First-principles data

1. MnNiSe2O8 [P-3m1, No. 164]: HSE06 hybrid DFT (remark: not the ground state) a-axis length 5.345 Å, ρ_calc 4.293 g/cc, nearest-neighbor distance averaged over all atoms 1.720 Å
2. VCo3 [P6_3/mmc, No. 194], +3% biaxial strain parallel to (0001): r2SCAN meta-GGA a-axis length 5.071 Å, cell length c 11.82 Å, ρ_calc 8.616 g/cc, nearest-neighbor distance averaged over all atoms 2.436 Å, minimum distance from V to its nearest neighbors 2.426 Å, distance from V to its farthest first-shell neighbor 2.537 Å; vs experiment: unstrained VCo3 (P63/mmc): a = 5.032, c = 12.27 Å (diffraction)
3. ordered KTa0.25Nb0.75N2 [P-4, No. 81]: r2SCAN meta-GGA a-axis length 5.838 Å, cell length c 8.604 Å, ρ_calc 4.123 g/cc, nearest-neighbor distance averaged over all atoms 2.172 Å
4. Ga3AlN3P [Pm, No. 6]: r2SCAN meta-GGA a-axis length 5.429 Å, b 3.322 Å, cell length c 5.808 Å, ρ_calc 4.900 g/cc, nearest-neighbor distance averaged over all atoms 1.995 Å, lattice angle β of the conventional cell 90.38 deg
5. ordered Ti0.75Zr0.25S0.75Se1.25 [Cm, No. 8], under 2 GPa: r2SCAN+D3(BJ) a-axis length 23.85 Å, b 3.526 Å, cell length c 6.101 Å, ρ_calc 4.858 g/cc, nearest-neighbor distance averaged over all atoms 2.479 Å, minimum distance from S to its nearest neighbors 2.413 Å
6. Au8In2Bi [P-1, No. 2], +1.6% biaxial strain parallel to (100): r2SCAN meta-GGA a-axis length 5.095 Å, b 5.812 Å, cell length c 8.145 Å, ρ_calc 14.93 g/cc, nearest-neighbor distance averaged over all atoms 2.869 Å, minimum distance from Au to its nearest neighbors 2.780 Å
7. TaMo2B2 [P4/mbm, No. 127]: r2SCAN meta-GGA a-axis length 6.091 Å, cell length c 3.174 Å, ρ_calc 11.13 g/cc, nearest-neighbor distance averaged over all atoms 2.208 Å, minimum distance from Mo to its nearest neighbors 2.383 Å, distance from Mo to its farthest first-shell neighbor 2.440 Å
8. ordered GaSe0.5S0.5 [P2/m, No. 10]: HSE06+D3 a-axis length 6.368 Å, b 3.682 Å, cell length c 8.293 Å, ρ_calc 4.413 g/cc, nearest-neighbor distance averaged over all atoms 2.364 Å
9. C3H7NO2 [P-1, No. 2], under 1 GPa: HSE06+D3 a-axis length 4.795 Å, b 7.056 Å, ρ_calc 1.377 g/cc, nearest-neighbor distance averaged over all atoms 1.113 Å, minimum distance from H to its nearest neighbors 1.013 Å, distance from H to its farthest first-shell neighbor 1.091 Å
10. CoPdNi3 [Imm2, No. 44], +2.4% uniaxial strain parallel to [001]: DFT (PBEsol) a-axis length 2.543 Å, b 3.450 Å, cell length c 12.99 Å, ρ_calc 9.945 g/cc, nearest-neighbor distance averaged over all atoms 2.456 Å, minimum distance from Co to its nearest neighbors 2.420 Å
11. CaCo2Si2 [I4/mmm, No. 139]: r2SCAN meta-GGA a-axis length 3.866 Å, cell length c 9.881 Å, ρ_calc 4.816 g/cc, nearest-neighbor distance averaged over all atoms 2.406 Å; vs experiment: a = 3.916, c = 9.918 Å (X-ray diffraction)
12. YAg2Al2 [I4/mmm, No. 139]: r2SCAN meta-GGA (remark: doubtful: the k-mesh, or the interpolation on it, may be too coarse) a-axis length 4.192 Å, cell length c 11.38 Å